AgCu(NH3)4(SCN)3 (C2/m): calculated and measured properties

### Volume
| source | value | notes |
|---|---|---|
| r2SCAN+rVV10 | 11.25 Å³/atom | calculated |
| measured | 12.01 Å³/atom | 298 K, diffraction |